| compound | symmetry | system | method | remark | result | experiment |
|---|---|---|---|---|---|---|
| trigonal Zn2Al3 | P-3m1, trigonal | - | r²SCAN | - | cell volume per atom 17.3 A^3/atom | - |
| tetragonal GdVO4 | I41/amd, tetragonal | -2.4% uniaxial strain along [001] | PBEsol | - | largest local spin magnetic moment μ_spin 6.783 μB; ΔE vs. the undeformed cell 6.961 meV atom⁻¹; uniaxial stress (tension positive) -6.797 GPa | - |
| wurtzite-stannite Cu2ZnGeSe4 | - | - | HSE06 | - | computed smallest direct gap 0.977 eV | Cu2ZnGeSe4 (I-4): band gap 1.38 eV (powder, diffuse reflectance) |
| CaCu2GeSe4 | I-4 | - | PBEsol | - | cell volume per atom 24.1 A^3/atom | - |
| cubic RaCaScPO6 | F-43m, cubic | - | LAK | - | computed electronic band gap 4.10 eV | - |
| vacancy-ordered double perovskite Cs2TeI6 | - | - | DD-RSH-CAM | - | computed smallest direct gap 2.758 eV | - |
| rhombohedral Ca2OsBiO6 | R-3, rhombohedral | - | HSE06 | - | computed electronic band gap 1.60 eV | - |
| Co2PdNi4 | I4mm | - | AM05 | doubtful: it includes the strain energy of another functional's geometry | ΔE_f 0.04 eV atom⁻¹ | - |
| rhombohedral HgZn6S7 | R3m, rhombohedral | - | HSE06 | - | computed electronic band gap 2.01 eV | - |
| tetragonal Ni3HgAl2 | P4/mmm, tetragonal | - | PET-OMat-S (machine-learned potential) | without LO-TO splitting | highest-frequency Γ mode without LO–TO splitting 336 cm⁻¹ | - |
| hexagonal TiC | P63/mmc, hexagonal | at 2 GPa | PBEsol | - | electronic DOS in a window of about ±0.2 eV centered on the Fermi energy 0.257 states/eV per atom; mean Fermi velocity ⟨v_F⟩ 4.358 10⁵ m/s | - |
| B2 NiMn | Pm-3m, cubic | -0.5% biaxial strain in the (001) plane | OFR2 | - | computed electronic band gap 0.00 eV | unstrained NiMn (L1_0, P4/mmm): band gap 0 eV (a metal, no gap) |
| ZrAl3-type Pd3In | - | - | PBEsol | - | electronic DOS in a window of about ±0.2 eV centered on the Fermi energy 0.511 states/eV per atom | - |
| Ba3FeSn2O9 | P-3m1 | +0.8% uniaxial strain along [11-20] | PBEsol+DMFT | - | maximum dynamically screened moment of a d shell in the paramagnetic state 3.900 μB; largest instantaneous d-shell magnetic moment 4.042 μB | - |
| monoclinic PNO2F6 | C2/m, monoclinic | - | rev-vdW-DF2 | - | cell volume per atom 11.8 A^3/atom | - |
| orthorhombic Li8SnGeO8 | Amm2, orthorhombic | - | HSE06 | - | cell volume per atom 10.0 A^3/atom | - |
| monoclinic LiMg3Hf4Co6 | Pm, monoclinic | - | PET-OMat-S (machine-learned potential) | - | G_H 35.35 GPa; Young's modulus (Voigt–Reuss–Hill average) 95.30 GPa; ν (Hill average) 0.348; longitudinal wave speed c_L in a polycrystal 4.215 km/s; speed of sound (shear waves, polycrystal) 2.035 km/s; elastic-constant Debye temperature T_D 270.6 K | - |
| tetragonal YBiO4 | I41/amd, tetragonal | - | MACE-MPA-0 (machine-learned potential) | - | softest optical mode frequency at q = 0 (negative if unstable) 10.40 cm⁻¹ | - |
| Hg2PbSiP4 | I-4 | - | r²SCAN | - | D_calc 6.587 g/cc; average nearest-neighbour interatomic distance 2.382 Å; cell length a 5.817 Å; c-axis length 11.33 Å; ⟨d⟩ from the Pb site to its 4 NNs 2.620 Å | - |
| cubic Ti7GaN2 | Fm-3m, cubic | - | HSE06 | - | cell volume per atom 13.9 A^3/atom | - |
| Ti6AlGa2N3 | C2/c | - | PBEsol | - | ΔE_f -1.27 eV atom⁻¹ | - |
| rhombohedral LaYScAlO6 | R3, rhombohedral | - | PBEsol | doubtful | harmonic average of the effective mass of holes over crystal directions 1.037 mₑ | - |
| YGaO3 | R3c | - | r²SCAN | - | electron effective mass m* 0.47 mₑ | - |
| NiAs-type ZrTe | - | - | vdW-DF3-opt2 | - | computed electronic band gap 0.00 eV | - |